First-principles data

1. Na2ScBiSb [P4/nmm], +2.4% biaxial strain in the (001) plane: PBE theoretical energy gap 0.00 eV
2. Al2InGaO6 [P-6m2]: PBEsol formation energy -2.06 eV/atom
3. Ag3Pd3Sn2 [Pm], with the lattice vectors of Ag3Cu3Sn2: AM05 mean density of states in a window of roughly ±0.2 eV centred on E_F 0.338 states/eV per atom
4. MoWS2Te2 [P-6m2], (0001) in-plane biaxial strain of -0.75%: MACE-MPA-0+D3(BJ) (machine-learned potential) (remark: without LO-TO splitting) highest-frequency Γ mode without LO–TO splitting 406 cm-1
5. pyrite-type palladium diselenide, 3 GPa: PBEsol density 7.754 g cm⁻³, d_min(Pd–any atom) 2.544 Å [observed: PdSe2 (distorted pyrite-type orthorhombic, Pbca) at ambient pressure: density 6.77 g/cm³]
6. Hg11Ga4P4Cl16 [C2/m]: LDA electron effective mass m* 0.48 m_0
7. Mg2Zn3O5 [I-4m2]: PBE+D3(BJ) (remark: doubtful: it includes the strain energy of another functional's geometry) formation energy -1.92 eV/atom
8. K3Br2I [P-6m2]: SevenNet-0 (machine-learned potential) second-order elastic constant C44 4.78 GPa, Poisson's ratio (Voigt–Reuss–Hill average) 0.252, aggregate compressional wave velocity V_P 2.401 km s⁻¹, polycrystalline transverse sound velocity 1.382 km s⁻¹, θ_D^el 131.6 K
9. cubic LaAlO3 [Pm-3m]: LDA V/N 10.5 Å³/atom [observed: volume 11.11 Å³/atom (diffraction)]
10. delta-TiH2 [Fm-3m]: PBEsol mean density of states in a window of roughly ±0.2 eV centred on E_F 0.580 states/eV per atom, ⟨v_F⟩ 1.907 10⁵ m/s
11. CuGaSeTe [Cc], (100) in-plane biaxial strain of +2%: PET-OMAD-S (machine-learned potential) V/N 24.7 Å³/atom
12. BaCaTi2O6 [Amm2], +2% biaxial strain in the (001) plane, other dimensions held: rigid-ion Morse (force field) (remark: doubtful) strain energy per atom 11.64 meV per atom, average of the two in-plane principal stresses (tension taken as positive) 7.322 GPa
13. α-gallium oxide [R-3c], 2 GPa: PBE0@PBE theoretical energy gap 5.24 eV [observed: Ga2O3 (α, corundum, R-3c) at ambient pressure: band gap 5.1 eV]
14. LuSi2NbO8 [I-4m2], +3% equibiaxial strain in (001), other strain components zero: PBE strain energy per atom 22.92 meV per atom, average of the two in-plane principal stresses (tension taken as positive) 9.946 GPa
15. AuInSn3 [Cc], uniaxial strain ∥ [001]: -1.5%, transverse dimensions constant: LAK mean density of states in a window of roughly ±0.2 eV centred on E_F 0.353 states/eV per atom
16. tin telluride (SnTe), ultrathin sheet: optB86b-vdW (remark: doubtful) hole effective mass m_h* harmonically averaged over directions 0.057 m_0
17. Ba2SrSn3O9 [P4/mmm], (001) in-plane biaxial strain of +3%: PBEsol strain energy per atom 22.27 meV per atom, average of the two in-plane principal stresses (tension taken as positive) 8.365 GPa
18. CuGaOTe [P3m1], at 4.5 GPa: SCAN mean density of states in a window of roughly ±0.2 eV centred on E_F 0.437 states/eV per atom, ⟨v_F⟩ 4.926 10⁵ m/s
19. B2 TiCu [Pm-3m], optimized from the CsCl prototype: EAM (force field) ΔE relative to the CuPt-type structure -74.54 meV per atom
20. GeO2 [Fm-3m]: rigid-ion Morse (force field) total energy with respect to the P3221 structure 723.9 meV per atom
21. antimony telluride (Sb2Te3) [R-3m]: PBE+D3(BJ) isotropic shear modulus μ (Hill approximation) 25.85 GPa, polycrystalline Young's modulus (Hill) 64.04 GPa, second-order elastic constant C11 81.43 GPa, second-order elastic constant C12 20.03 GPa, second-order elastic constant C13 28.65 GPa, second-order elastic constant C33 53.94 GPa [observed: shear modulus 18 GPa (polycrystal, 300 K, resonant ultrasound), Young's modulus 45 GPa (polycrystal, 300 K, resonant ultrasound)]
22. tolbachite (copper(II) chloride): LDA highest spin magnetic moment among all atomic sites 0.000 μ_B [observed: ordered moment 0.5 μB (for Cu, at 2 K, by neutron diffraction, on a powder)]
23. Ga3Ge2 [R-3m]: rVV10 mean density of states in a window of roughly ±0.2 eV centred on E_F 0.447 states/eV per atom
24. SrMn2BiO6 [I4mm], uniaxial strain ε = -2.4% along [100]: PBEsol mean density of states in a window of roughly ±0.2 eV centred on E_F 0.129 states/eV per atom, DOS spin polarization near E_F 83.26 %, highest spin magnetic moment among all atomic sites 2.769 μ_B, strain energy per atom 4.990 meV per atom, σ_uniaxial (tensile > 0) -6.016 GPa